First-principles data

The (010) surface of SnGeO4 (P21/c) (4.6 Å film) was studied in PBEsol, where its surface energy per unit area equals 1.1 J m⁻².
Experiment gives HfTaC2 (alloy, Fm-3m) a Young's modulus of 523.8 GPa. Within PET-MAD-S 1.6 (machine-learned potential), HfTaC2 (P-4m2) is found to have a modulus of rigidity (Hill average) of 81.46 GPa, a Young's modulus (Voigt–Reuss–Hill average) of 213.6 GPa and a mixing enthalpy with respect to F-43m HfC and F-43m TaC of -60.14 meV per atom.
Within PBEsol, the (110) surface of TaVRu2 (P4/mmm) (6.2 Å film) is found to have a DOS within ~0.2 eV of EF of 1.028 states/eV per atom.
zirconium mononitride (I4/mmm) was studied in PBE, where its ρλ figure of merit for c-axis transport equals 6.818 10⁻¹⁶ Ω m².
Experimentally, TiO2 (anatase, I41/amd) has a mean surface energy of 0.7 J/m². The (100) surface of anatase TiO2 (I41/amd) (5.7 Å film) was studied in optB88-vdW, where its surface energy per unit area equals 0.9 J m⁻².
A neutral Nb monovacancy (VNb) in a sheet of niobium diselenide (in the niobium-rich limit, using a cell of 36 atoms) was studied in PBE (remark: doubtful: it includes the strain energy of another functional's geometry), where its ΔEf equals 3.8 eV.
Within PBE, WTiO4 (I-4m2) (remark: doubtful: it includes the strain energy of another functional's geometry) is found to have a formation energy from the elements of -2.4 eV atom⁻¹.
Experimentally, RbZnF3 (Pm-3m) has a = 4.11 Å (cubic perovskite, low-temperature phase). Within PBE, cubic rubidium zinc fluoride is found to have a lattice parameter along the a axis of 4.191 Å, a density of 4.687 g/cm³, a ⟨dNN⟩ of 2.269 Å and an average bond length from Rb to its 12 closest atoms of 2.964 Å.
Within PBE, the (010) surface of LiAsSe2 (Cc) (8.1 Å film) (remark: doubtful: it includes the strain energy of another functional's geometry) is found to have a surface energy per unit area of 0.2 J m⁻².
When Mg3Sb2 (α, P-3m1) is measured, the density is 4.01 g/cm³ (calculated from X-ray cell). magnesium antimonide (C2/m) was studied in PBE, where its lattice parameter along the a axis equals 7.950 Å, its length of lattice vector b equals 4.604 Å, its lattice parameter c equals 7.273 Å, its density equals 3.948 g/cm³, its ⟨dNN⟩ equals 2.901 Å and its average bond length from Sb to its 7 closest atoms equals 2.981 Å.
Within LAK, the (11-20) surface of ZrSiC2 (R3m) (9.9 Å film) is found to have a theoretical lowest direct bandgap of 1.157 eV.
When bulk HfO2 (phase not stated) is measured, the smallest direct gap is 5.9 eV. The (100) surface of anatase HfO2 (I41/amd) (4.0 Å film) was studied in HSE06@PBE, where its theoretical lowest direct bandgap equals 6.182 eV.